First-principles data

A 2D form of In2TeSe was studied in PET-OMat-S (machine-learned potential), where its lowest optical phonon at the zone centre (negative if imaginary) equals 33.43 cm⁻¹. Within PBEsol, C2Ge5Si5 [Pm] is found to have a volume of 17.5 Å³/atom. Sr5V2Mn3O15 [P1] was studied in r²SCAN, where its largest spin moment on one atom equals 2.760 μB. Within LDA, diamond-cubic Sn is found to have a volume of 33.8 Å³/atom. Experiment gives it a volume of 34.19 Å³/atom (diffraction). Within PBEsol, InBeAs [P63/mmc] (remark: doubtful) is found to have an elastic constant C44 of 17.14 GPa, a Poisson's ratio (Hill average) of 0.291, a longitudinal speed of sound in a polycrystal of 4.145 km/s, a transverse speed of sound in a polycrystal of 2.252 km/s and an elastic Debye temperature of 275.9 K. Cd3S2Te [C2/m] was studied in MACE-MPA-0 (machine-learned potential), where its volume equals 23.9 Å³/atom. Within PBEsol, Sc2In3AlN6 [Fmmm] (Fmmm order with 67% unlike pairs) is found to have a calculated band gap of 0.77 eV. Hf2ZrCN2 [P-3m1] was studied in PBE, where its density of states within about 0.2 eV of the Fermi level equals 0.264 states/eV per atom. Within PBE+U, AuCdVF6 [P-31c] is found to have a largest spin moment on one atom of 1.890 μB. Within revPBE, HfTaC2 [R-3m] is found to have an energy of formation of -0.88 eV/atom. Within r²SCAN, Ba2LaTaO6 [R-3] is found to have a volume of 16.2 Å³/atom. In2GaScN4 [I-4] (fixed In2GaAlN4 cell) was studied in PBEsol, where its calculated band gap equals 1.76 eV.